CaSn2O3 (Pnma) / DFT-r2SCAN / aa component of the lattice thermal conductivity tensor at 300 K (BTE with r2SCAN force constants) 2.70 W/m-K / lattice thermal cond. κ_latt ∥ b (T = 300 K, r2SCAN, Boltzmann eq.) 7.51 W/m-K / κ_ph ∥ c (300 K, BTE, r2SCAN) 2.88 W/m-K / phonon mean free path at 50% cumulative lattice thermal conductivity at 300 K (BTE, r2SCAN) 31.2 nm / average LTC at 300 K excluding isotope scattering, from r2SCAN Boltzmann transport calculations 4.43 W/m-K / four-phonon contribution to the total scattering rate of heat-carrying phonons at 300 K (BTE, r2SCAN) 5.6 %
PrRe4Si2 (Cmmm), (010) surface / DFT-r2SCAN / specific surface energy 1.6 J m⁻²
UMoC2 (Pnma) / r2SCAN, Reuss's bound at 300 K / r2SCAN Reuss-averaged bulk modulus at 300 K 229.2 GPa
LiCa3RuO6 (R-3c) / DFT-r2SCAN / cell volume per atom 12 A^3/atom
hexagonal GePd2 (P-62m, hexagonal) / DFT-PBEsol / formation energy -0.6 eV atom⁻¹
O7P2Sb (P2_1/c, monoclinic) / DFT-r2SCAN (remark: without LO-TO splitting) / highest phonon wavenumber at q = 0 (without LO–TO splitting) 1276 cm-1
TlSmTe2 (R-3m) / r2SCANh / cell volume per atom 36 A^3/atom
AgGa3P2Se2 (P-4m2, tetragonal) / DFT-r2SCAN / cell volume per atom 22 A^3/atom
AlRbTe2 (I4/mcm, tetragonal) / r2SCAN+rVV10 / cell volume per atom 34 A^3/atom
ISbTe (C2/m, monoclinic) / r2SCAN+rVV10 / formation energy -0.3 eV atom⁻¹ [expt.: formation enthalpy = -55.9 kJ/mol (at 298 K, by electromotive force measurements)]
ordered Hf0.5Ti0.5N (P4/mmm, tetragonal) / r2SCAN+rVV10 / formation energy -2.0 eV atom⁻¹
FSbSrZn (P4/nmm, tetragonal) / DFT-HSE06 / computed smallest valence-to-conduction band separation at the same k-point 0.56 eV
Al2GaP3 (Cc, monoclinic) / DFT-HSE06 / computed smallest valence-to-conduction band separation at the same k-point 2.63 eV / mass per unit volume 2.93 g/cm3 / energy above the convex hull of competing phases 3 meV atom⁻¹
As2Ca4S (I-42d, tetragonal) / strained cells' levels (r2SCAN, without spin-orbit coupling) / valence-band deformation potential 1.3 eV
Cu3In2GaTe6 (C2) / DFT-r2SCAN / highest principal lattice thermal conductivity (LTC) at 300 K from an r2SCAN phonon BTE calculation 6.91 W/m-K
Ti2Si3 (Fmmm) / DFT-r2SCAN / cell volume per atom 15 A^3/atom
orthorhombic N2SnZn (Pna2_1, orthorhombic) / DFT-HSE06 / computed smallest valence-to-conduction band separation at the same k-point 1.34 eV
Ag2CdSiSe3S (Pmn21) / DFT-r2SCAN / mass per unit volume 5.23 g/cm3 / energy above the convex hull of competing phases 15 meV atom⁻¹ / E_coh 3.24 eV atom⁻¹
HfIrTi (112) (Imma, orthorhombic) / DFT-r2SCAN / specific surface energy 2.5 J m⁻²
SbSr2 (101) (I4/mmm, tetragonal) / r2SCAN+rVV10 / workfunction 2.4 eV
O6WY2 (P2/c, monoclinic) / DFT-HSE06 / computed VBM–CBM gap 4.9 eV
Ga7Nd2 (Fm-3m, cubic) / Meep, on r2SCAN / wire grid polarizer contrast ratio at 365 nm 30.5 dB / wire-grid polarizer transmittance at 365 nm 72 %
H3NaNi2O10S2 (001) (C2/m, monoclinic) / r2SCAN+U / valence band maximum below the vacuum level 7.0 eV
AlInO6Zn3 (R3m, rhombohedral) / DD-RSH-CAM with spin-orbit coupling / computed VBM–CBM gap 4.7 eV